Simulation summary

| compound | space group | functional | modulus of rigidity [GPa] | Young's modulus [GPa] | measured |
|---|---|---|---|---|---|
| Na2MgMnO4 | P2/m | r²SCAN+U | 88 | 213 | - |
| AlP3O9 | #9 | r²SCAN+rVV10 | 66 | 154 | - |
| Mg2RuH6 | #225 | r2SCAN meta-GGA | 57 | 139 | - |
| Ca3(BO3)P | #194 | r2SCAN meta-GGA | 49 | 119 | - |
| MoAlB MAB phase | #63 | DFT (PBEsol) | 149 | 366 | shear modulus 151.2 GPa (layered orthorhombic MoAlB, ceramic, 300 K, resonant ultrasound spectroscopy), Young's modulus 372.9 GPa (layered orthorhombic MoAlB, ceramic, 300 K, resonant ultrasound spectroscopy) |
| Zr3TaGa2N2 | #156 | r2SCAN meta-GGA | 91 | 230 | - |
| Y2W2O7 | #12 | r²SCAN+U+rVV10 | 96 | 248 | - |
| Fe8Co2Ga | C2/m | r2SCAN meta-GGA | 88 | 225 | - |
| YNi5Zn7 | Imm2 | r2SCAN meta-GGA | 55 | 145 | - |
| Li4B2O5 | #29 | r²SCAN+rVV10 | 14 | 37 | - |
| Ca2LaPt2 | P21/m | r2SCAN meta-GGA | 21 | 55 | - |
| GdBi3Fe4O12 | #6 | r²SCAN+U | 78 | 204 | - |
| BaBiF5 | #15 | r²SCAN+rVV10 | 27 | 72 | - |
| Rb2CdF4 | I4/mmm | r2SCAN meta-GGA | 17 | 46 | - |
| Magnéli phase V4O7 | - | r²SCAN+U | 92 | 243 | - |
| YRhTe | #216 | r2SCAN meta-GGA | 49 | 127 | - |